Computed values

Task: estimate the r2SCAN+D3(BJ) result for a 2D sheet of Zr2TiSe6 (C2/m) (2 layers).
Answer: computed direct band gap 0.404 eV

Task: estimate the HSE06 result for SnGe2N4 (P21/m).
Answer: computed largest gap near EF 2.602 eV and computed E_gap (HOMO-LUMO) 2.602 eV

Task: estimate the rVV10 result for a sheet of FeI2 (P-3m1) (3 layers).
Answer: cleavage energy Ecl 0.31 J m⁻²

Q: What does PBE give for InAl2BSb4(11-20) (R3m) (10.5 Å film)?
A: The ionization energy is 4.47 eV.

Task: estimate the PBEsol result for a 2D sheet of W2MoS4Se2.
Answer: ionization energy 5.56 eV

Task: estimate the PBE result for tantalum substituting for zirconium in Zr2Si (I4/mcm) (25% Ta).
Answer: average DOS within approximately ±0.4 eV of the Fermi level 0.475 states/eV per atom

Q: What does PBE give for the neutral tin vacancy in SnSi3Ge4 (R3m) (32-atom cell, from the pure elements) (remark: doubtful: it includes the strain energy of another functional's geometry)?
A: The defect formation energy is 1.03 eV.

Task: estimate the RPBE+D3 result for S substituting for O in CsO (Immm) (1 in 16) (remark: doubtful: it includes the strain energy of another functional's geometry).
Answer: substitution energy -0.28 eV

Task: estimate the PBEsol result for K2AgSb (Cmcm) (remark: doubtful: it includes the strain energy of another functional's geometry).
Answer: E_f -0.37 eV per atom

Task: estimate the LDA result for TiNiCu (I4mm).
Answer: lattice parameter a 3.062 Å and lattice parameter c 7.727 Å

Q: What does WC give for the neutral oxygen vacancy (site 3 of 4) in CdInAlO4 (R3m) (28-atom cell, from the pure elements) (remark: doubtful: it includes the strain energy of another functional's geometry)?
A: The defect formation energy is 5.29 eV.

Q: What does PBE give for RbC8(10-10) (P6/mmm) (17.2 Å film)?
A: The average DOS within approximately ±0.2 eV of the Fermi level is 0.368 states/eV per atom.

Task: estimate the PBEsol result for Co2Pd(100) (Immm) (6.5 Å film).
Answer: average DOS within approximately ±0.2 eV of the Fermi level 1.065 states/eV per atom, spin polarization P close to the Fermi level -70.69 % and largest local magnetic moment (spin contribution) 1.980 Bohr magnetons

As measured, VN (Fm-3m) has a volume of 8.77 Å³/atom (diffraction).
Q: What does PBEsol give for VN (P63mc)?
A: The cell volume per atom is 10.4 Å^3/atom.

Task: estimate the PBEsol result for a (001) thin film of TiSi (about 10 Å thick, with Cu for the outermost Si).
Answer: work function 3.95 eV

Q: What does PBE give for HfTa2NbC3 (R3m)?
A: The average DOS within approximately ±0.4 eV of the Fermi level is 0.417 states/eV per atom.

Q: What does PET-OMat-S (machine-learned potential) give for Ta2NbRu3 (P4/mmm)?
A: The softest optical mode frequency at q = 0 (negative if unstable) is 64.32 cm^-1.

Task: estimate the PBE result for Fe2Co2Ni(001) (C2/m) (5.5 Å film).
Answer: work function 4.12 eV

Q: What does LDA give for the neutral titanium self-interstitial in half-Heusler TiPtGe (F-43m) (48-atom cell) (remark: doubtful: the moment doesn't fit the electron count, so bands are partly filled on this k-mesh)?
A: The total magnetization of the cell is 2.218 Bohr magnetons and the largest local magnetic moment (spin contribution) is 0.905 Bohr magnetons.

Task: estimate the rev-vdW-DF2 result for a 2D sheet of InBr (Cmcm) (2 layers).
Answer: direction-averaged hole mass mh (harmonic mean) 0.237 m_e

Task: estimate the PBE result for Ti2GeSi3(100) (C2) (8.5 Å film).
Answer: average distance from each atom to its closest neighbor 2.558 Å, height difference between the highest and lowest nuclei in the film 6.583 Å and minimum atomic pair distance r_min 2.507 Å

Task: estimate the PBEsol result for nickel substituting for iridium in LiBeIrCu (F-43m) (12.5% Ni) (remark: doubtful).
Answer: average DOS within approximately ±0.4 eV of the Fermi level 0.248 states/eV per atom

Q: What does PBE+D3(BJ) give for a 2D sheet of PtSSe (P21/m) (2 layers)?
A: The average distance from each atom to its closest neighbor is 2.431 Å, the thickness d from the bottommost to the topmost atom is 7.551 Å and the average interlayer spacing is 4.921 Å.

Q: What does HSE06@PBE give for a (100) thin film of GaAl2As3 (about 10 Å thick ({110} on the underlying cubic axes), with P for the outermost As)?
A: The electron affinity (EA) is 4.17 eV.